Computed values

Q: What does HSE06 give for Y2Cr3FeCo2C2 [Fmmm] (remark: not the ground state; doubtful: the cell isn't fully relaxed)?
A: The V/N is 14 Å³/atom.

Task: estimate the HSE06 result for a neutral vacancy on the gallium sublattice (site 2 of 6) in Al₂Ga₆As₃Sb₅ [Pm, no. 6] (pure-element reservoirs, 32-atom supercell) (remark: doubtful: it includes the strain energy of another functional's geometry).
Answer: defect formation energy 3.0 eV

Task: estimate the PBEsol result for YLaNa₂TeS₃ [Pm, no. 6].
Answer: Hill-averaged shear modulus G_H 23.14 GPa, E_Hill 57.94 GPa, maximum phonon frequency at Γ (simulation cell) 248.9 cm⁻¹, formation energy referenced to the P2/m phases of Na₂LaYS₄ and Na₂LaYTe₄ 37.39 meV atom⁻¹, Poisson's ratio (Voigt–Reuss–Hill average) 0.252 and polycrystalline longitudinal sound velocity 4.164 km/s

Task: estimate the PET-OMat-S (machine-learned potential) result for BiMgRb [P4/nmm, no. 129].
Answer: V/N 37 Å³/atom

Task: estimate the PBEsol result for FeCo7 [P-6m2] (remark: doubtful: a reported test of magnetic order or of stability may not show what is said of it).
Answer: net magnetic moment μ 1.6 μB/atom

Q: What does HSE06 give for the (11-20) SnCd₄S₄Se surface [R3m, no. 160] (film 7.8 angstroms in thickness) (remark: doubtful: it includes the strain energy of another functional's geometry)?
A: The surface formation energy is 0.4 J m-2.

As measured, Sr3Ru2O7 (Ccce) has a = 3.888, c = 20.717 Å (on the paper's own axes).
Q: What does r2SCAN give for Ruddlesden–Popper bilayer strontium ruthenate [Ccce, no. 68]?
A: The unit cell dimension a is 5.525 Å, the b is 20.62 Å and the unit cell dimension c is 5.525 Å.

Q: What does r²SCAN+D3(BJ) give for In8TeS2Se5 [Pm]?
A: The hole eff. mass (directional harmonic avg.) is 0.255 mₑ.

Q: What does HSE06 give for the (11-20) surface of Cd3STe2 [P3m1] (8.9 Å film)?
A: The IP is 6.0 eV.

Q: What does r²SCAN+D3(BJ) give for a sheet of TaSSe [R3m, no. 160] (2-layer-thick film)?
A: The near-Fermi-level density of states (DOS, window half-width ≈ 0.2 eV) is 0.768 states/eV per atom.

Q: What does PBEsol give for GaAlInN₃ [Pmn2₁, no. 31]?
A: The V/N is 12 Å³/atom.

Q: What does HSE06 give for neutral platinum on the cobalt site in PtCo₃Sc₂ [R-3m, no. 166] (24-atom supercell)?
A: The near-Fermi-level density of states (DOS, window half-width ≈ 0.4 eV) is 0.383 states/eV per atom, the degree of spin polarisation around E_F is -13.58 %, the total spin magnetic moment of the cell is 13.6 μ_B and the highest spin moment of any atom is 1.876 μ_B.

Measurements on U3O8 (Amm2) find a band gap of 1.89 eV (film, UV-vis spectroscopy).
Q: What does HSE06 give for hexagonal triuranium octoxide (remark: doubtful)?
A: The computed largest eigenvalue gap in the neighborhood of the Fermi level is 1.680 eV.

Q: What does HISS give for a substitutional germanium impurity at the antimony site in NiPdSb [F-43m, no. 216] (site fraction 1/8)?
A: The near-Fermi-level density of states (DOS, window half-width ≈ 0.4 eV) is 0.429 states/eV per atom.

Q: What does PBEsol give for Al₅Ni₃Pt₂ [P4/mmm, no. 123]?
A: The V/N is 13 Å³/atom.

Q: What does HSE06 give for the (100) Mo₂W₄Nb surface [Fmm2, no. 42] (film 7.9 angstroms in thickness)?
A: The computed band gap E_g is 0.0 eV.